First-principles data

Formula	Space group	System	expt.	Theory	Remark	Result
BaCaTi2O6	Amm2	-1% (001) biaxial strain	-	TASK	-	mean electron effective mass 0.85 m_e
AlB7N6P2	Cm	3 GPa	-	PBE0@PBE	-	computed band gap 2.15 eV
PdNiGe4	R-3m	-	-	PET-OMat-S (machine-learned potential)	-	shear modulus (Hill average) 25.15 GPa; Young's modulus (Hill average) 69.27 GPa; elastic constant C11 127.7 GPa; elastic constant C12 82.53 GPa; elastic constant C13 74.77 GPa; elastic constant C33 126.5 GPa
rhombohedral perovskite LAO	-	uniaxially strained by +2% along [0001]	unstrained LaAlO3 (perovskite, R-3c): a = 3.791 Å (298 K, pseudo-cubic), density = 6.532 g/cm³ (from unit-cell volume)	GGA-PBEsol	-	lattice constant a 5.332 Å; lattice constant c 13.31 Å; density 6.503 g/cm³; mean distance to the nearest neighbour 2.021 Å; shortest distance from La to its first shell of neighbours 2.478 Å; longest distance from La to its first shell of neighbours 2.854 Å
TiV2NbO8	Pm	[010]–[100] shear strain: +4.5%	-	GGA-PBE	-	density of states within about 0.4 eV of the Fermi level 0.307 states/eV per atom; spin polarisation near the Fermi level 60.25 %; largest spin moment on one atom 1.297 μB; energy relative to the unstrained cell 2.256 meV/atom; shear stress 0.985 GPa
AgCo7O8	R-3m	+3% [0001] uniaxial strain, lateral dimensions fixed	-	GGA-PBE	-	net magnetic moment 0.03 μB/atom
Na2PdGeO4	P-3m1	-	-	GGA-PBEsol	-	formation energy -0.90 eV/atom
Ge3C2	Imm2	4 GPa	-	r2SCAN+rVV10	-	computed band gap 0.00 eV
In2VPO8	Amm2	under biaxial strain of +3.6% in the (001) plane, other dimensions fixed	-	HSEsol	-	computed smallest direct gap 4.264 eV
BaCaHf2O6	P4/mmm	3 GPa	-	PBE0	-	computed smallest direct gap 5.968 eV
In2BiF	P4/nmm	-	-	PBE+D3	-	density of states within about 0.2 eV of the Fermi level 0.272 states/eV per atom
MoMn5Ir2	Amm2	-1.6% (010) biaxial strain	-	GGA-PBEsol	-	density of states within about 0.2 eV of the Fermi level 1.119 states/eV per atom; energy relative to the unstrained cell 11.78 meV/atom; mean in-plane stress, positive in tension -9.722 GPa
Co4GeSi3	Pmc21	-	-	GGA-PBEsol	-	density of states within about 0.4 eV of the Fermi level 0.580 states/eV per atom
Ca2Mn2N	P4/mmm	+0.5% biaxial strain in the (001) plane	-	r2SCAN+rVV10	-	net magnetic moment 0.00 μB/atom
orthorhombic PtSi	Pnma	+1% uniaxial strain along [100]	-	GGA-PBE	-	density of states within about 0.2 eV of the Fermi level 0.235 states/eV per atom
Sb2SSeI2	-	freestanding sheet, -1.5% in-plane biaxial strain	-	PBE+D3(BJ)	doubtful	mean electron effective mass 0.50 m_e
CdCu3S4	P4mm	-	-	SevenNet-l3i5 (machine-learned potential)	doubtful: it includes the strain energy of another functional's geometry	formation energy -0.02 eV/atom
Sc3BSn	Pm-3m	+2% uniaxial strain along [111]	-	GGA-PBE	-	energy relative to the unstrained cell 3.487 meV/atom; uniaxial stress, positive in tension 2.805 GPa
rock-salt CaO	Fm-3m	at 6 GPa	CaO (Fm-3m) at ambient pressure: highest zone-centre phonon = 311 cm⁻¹	PET-OMat-S (machine-learned potential)	without LO-TO splitting	highest zone-center phonon frequency 291 cm-1
CaMg2Sb2	P-3m1	-	-	GGA-PBE	-	mean electron effective mass 0.30 m_e
Mg4GeSnO8	P3m1	-	-	SevenNet-0 (machine-learned potential)	-	bulk modulus 100 GPa
SnSiCrO6	R3	same cell size and shape as SnSiMoO6	-	rev-vdW-DF2	-	density of states within about 0.2 eV of the Fermi level 0.484 states/eV per atom; spin polarisation near the Fermi level 100 %; largest spin moment on one atom 2.130 μB
PtNi2	I4/mmm	-	-	GGA-PBEsol	-	density of states within about 0.2 eV of the Fermi level 1.582 states/eV per atom; mean Fermi velocity 2.852 10⁵ m/s; spin polarisation near the Fermi level -66.15 %; largest spin moment on one atom 0.679 μB; Drude plasma energy (mean over directions) 6.815 eV; Drude plasma energy (in the basal plane) 6.991 eV
Hf3TiS8	P-3m1	-	-	PBE+rVV10L	-	computed band gap 0.40 eV